## C₄H₈N₂O₄ (C2/m), pressure: 8 GPa
MN12-SX results
computed band gap: 4.68 eV

## FeCu₂ (P2₁/m)
EAM (force field) results
remark: not the ground state
volume: 11.9 A^3/atom

## Rb₂NaFeBr₆ (Immm), magnetic ordering: UUD
B3LYP results
maximum local spin moment: 3.933 μB
energy difference E − E(ferromagnetic start): -9.672 meV per Fe atom

## TiSiO4 (Pmmm), -3% biaxial strain in the (001) plane
PBEsol results
E_strain: 39.45 meV atom⁻¹
average of the two in-plane principal stresses (tension taken as positive): -23.93 GPa

## 21H-carborundum, +2% biaxial strain parallel to (0001)
r2SCAN results
volume: 10.7 A^3/atom
experiment: unstrained SiC (R3m): volume = 10.33 Å³/atom (diffraction)

## V₂Al (I4/mmm)
SOGGA results
elastic tensor component C13: 104.0 GPa
elastic tensor component C33: 253.3 GPa
elastic tensor component C44: 127.9 GPa
Voigt-Reuss-Hill Poisson ratio ν_VRH: 0.245
speed of sound (longitudinal, polycrystalline): 7.566 km s⁻¹
polycrystalline shear wave velocity: 4.400 km s⁻¹

## Cs2NaSmCl6 (Fm-3m), at 6 GPa
PBEsol results
net magnetization: 0.50 Bohr magnetons per atom

## CaCoPtSi₂ (I-4m2)
r2SCAN results
volume: 16.2 A^3/atom

## MgCdSn2O4 (Pmm2)
TASK results
remark: doubtful
orientationally averaged effective hole mass (harmonic average): 1.307 m0

## cadmium(II) oxide (Fm-3m), -1% biaxial strain parallel to (001)
revTPSS results
average DOS within approximately ±0.2 eV of the Fermi level: 0.197 states/eV per atom
average v_F: 2.251 10⁵ m/s
E_strain: 1.966 meV atom⁻¹
average of the two in-plane principal stresses (tension taken as positive): -2.488 GPa

## Al4NP2As (P3m1)
HSE06 results
computed band gap: 0.59 eV

## CsAgBr₂Cl (I4/mmm)
r2SCAN results
remark: doubtful: two programs disagree under PBEsol
optical reflectivity at a wavelength of 589 nm: 23.72 %

## Cr2Pd3Pt5 (Pm), spins ferromagnetic
HSE06 results
remark: doubtful: the cell isn't fully relaxed
computed band gap: 0.00 eV

## ZnTa4In5 (P4/mmm), on the lattice of ZnZr4In5
r2SCAN results
average DOS within approximately ±0.2 eV of the Fermi level: 0.747 states/eV per atom

## SrH₂F₄ (Fddd)
PBEsol results
CBM effective mass: 0.56 m0

## D019 Fe₃Ge (P6₃/mmc), +2.4% strain applied along the [0001] axis
PBEsol results
volume: 11.8 A^3/atom
experiment: unstrained Fe3Ge (P63/mmc): volume = 12.21 Å³/atom (diffraction)